Computed values

In the lab, BaFeO3 (R3m) at ambient pressure shows a volume of 13.08 Å³/atom (293 K, diffraction). cubic BaFeO3 (at 3 GPa) was studied in PET-OMat-S (machine-learned potential), where its cell volume per atom equals 12.8 Å³ per atom. CuAg3Ge2S4Te2 in P1 was studied in DFT-r2SCAN, where its cell volume per atom equals 24.0 Å³ per atom. Ta3ZrW2C3 in P3m1 was studied in optB86b-vdW, where its cell volume per atom equals 13.8 Å³ per atom. In3PO7 in R3m was studied in r2SCAN+rVV10, where its cell volume per atom equals 13.7 Å³ per atom. CuHg2GaSe3S in Cm was studied in HISS+SOC, where its cell volume per atom equals 24.2 Å³ per atom. Y2Co2Ga in Immm was studied in SevenNet-0 (machine-learned potential), where its cell volume per atom equals 18.5 Å³ per atom. Within EAM (force field), ZrNiCuAl in P-6m2 is found to have a cell volume per atom of 15.5 Å³ per atom. AgAl3As2Te2 in P-4m2 was studied in DFT-PBEsol, where its cell volume per atom equals 26.3 Å³ per atom. Within DFT-PBEsol, Sc3Pb2 in R-3m is found to have a cell volume per atom of 25.9 Å³ per atom. Within DFT-PBEsol, Ti4ZnPd in Cmmm is found to have a cell volume per atom of 15.7 Å³ per atom. LaScGe2O7 in C2 was studied in SevenNet-0+D3(BJ) (machine-learned potential), where its cell volume per atom equals 13.8 Å³ per atom. tetragonal CHN in I4mm (at 3 GPa) was studied in PET-OMAD-S+D3(BJ) (machine-learned potential), where its cell volume per atom equals 9.9 Å³ per atom. Within DFT-r2SCAN, VAu5 in P2/m (+0.75% biaxial strain in the (001) plane) is found to have a cell volume per atom of 17.3 Å³ per atom. CsCdTlF4 in I4mm was studied in vdW-DF-cx, where its cell volume per atom equals 20.1 Å³ per atom. Within DFT-HSE06, TaNbCo3Cu in R3m (+1.5% biaxial strain in the (0001) plane) is found to have a cell volume per atom of 12.9 Å³ per atom. Within mBEEF, HfRu2Ga in P4/mmm is found to have a cell volume per atom of 14.8 Å³ per atom.